HSE06 predicts that Sb substituting for Se (site 6 of 8) in a sheet of HfPt4S2Se8 (1 in 16) (remark: doubtful) has an E_vac − EF of 5.80 eV.

HSE06 predicts that a neutral vacant La site (Va_{La}) in La2Pd4Sb3As (P-4m2, tetragonal) (cell size N_atoms = 30) has an electronic density of states near the Fermi level (within about 0.4 eV) of 0.370 states/eV per atom.

r²SCAN gives La on the Ti site (La_{Ti}) in titanium gallium fluoride TiGaF5 (C2/c, monoclinic) (on 1 of 4 sublattice sites) (remark: doubtful: it includes the strain energy of another functional's geometry) a substitution energy of -3.51 eV.

HISS gives the (100) surface of SrAg2Al2 (I4/mmm) (6.5 Å film) an electronic density of states near the Fermi level (within about 0.2 eV) of 0.345 states/eV per atom.

PBEsol predicts that a (11-20) film of BaLa3 (about 11 Å thick, with Sr for the outermost Ba) has an electronic density of states near the Fermi level (within about 0.2 eV) of 1.701 states/eV per atom.

LDA gives a two-dimensional (2D) nanosheet of In2TeSe (P-3m1, trigonal) (1L) a harmonic average of the effective mass of holes over crystal directions of 0.220 m_0.

r²SCAN+D3(BJ)-ATM gives a two-dimensional (2D) nanosheet of hafnium tin platinum selenide HfSnPtSe6 (Cm, monoclinic) (1L) a formation energy of -0.72 eV/atom.

HSE06 gives the (100) surface of In4GaN5 (Imm2) (3.4 Å film) a theoretical bandgap of 2.12 eV. When Ga0.2In0.8N (alloy, P63mc) is measured, the band gap is 0.98 eV (film, 10 K, photoluminescence).

PBEsol gives Au substituting for Pt (site 1 of 5) in Pt7Ag5 (Pmm2) (1 in 21) an electronic density of states near the Fermi level (within about 0.4 eV) of 0.724 states/eV per atom.

r²SCAN gives a sheet of RhGaSe3 an a-axis length of 3.761 Å, a b-axis lattice constant of 6.348 Å and a thickness between the outermost atoms of 6.883 Å.

r²SCAN+rVV10 gives Bi substituting for Li (site 2 of 2) in hexagonal LiO (P63/mmc) (1 in 16) a substitution energy of 0.78 eV.

r²SCAN predicts that Sr substituting for Ba in Ba2AuSb (P4/mmm) (25% Sr) has an electronic density of states near the Fermi level (within about 0.4 eV) of 0.329 states/eV per atom.